tetragonal Pt12TaMg3 (space group P4/mmm) / r²SCAN / bulk elastic modulus 221 GPa
orthorhombic LaYB2O6 (space group Pmn21) / HSE06 / calculated smallest direct gap 6.51 eV
tetragonal Mg2Cs3Cl7 (space group I4/mmm) / r²SCAN / cell volume per atom 29 Å³ per atom; vs measured: volume 27.95 Å³/atom (diffraction)
orthorhombic Ag3Y3Ba2NaTe9 (1 1 0) (space group Cmcm) / r²SCAN / E_surf 0.4 J/m2
triclinic SnAl4In3Zn2MgSbN12 (space group P1) / r²SCAN / formation energy with respect to competing phases 48 meV per atom
orthorhombic Sn2Pd3Ge (0 3 1) (space group Pnma) / RPBE / C adsorption energy (RPBE) 4.10 eV / ΔE_ads(CH3) at the RPBE level 0.58 eV / difference in adsorption energy (C minus CH3) calculated with the RPBE functional 3.52 eV
tetragonal InGeAsO6 (space group P42nm) / r²SCAN+rVV10 / electron effective mass 0.23 m_e
triclinic Hf5Y2O13 (space group P1) / r²SCAN / cell volume per atom 12 Å³ per atom
monoclinic HfPdF8 (space group C2/m) / r²SCAN+rVV10 / bulk elastic modulus 39 GPa
orthorhombic SnCa2S4 (0 1 0) (space group Pbam) / r²SCAN+rVV10 / E_surf 0.7 J/m2
cubic ZnRh2Fe (space group Fm-3m) / r²SCAN / shear modulus μ 91 GPa / Young's modulus 238 GPa
triclinic FeGa7BAs9O36 (space group P1), V_O[0] / r²SCAN+U / vacancy-induced change in total magnetic moment 0.00 Bohr magnetons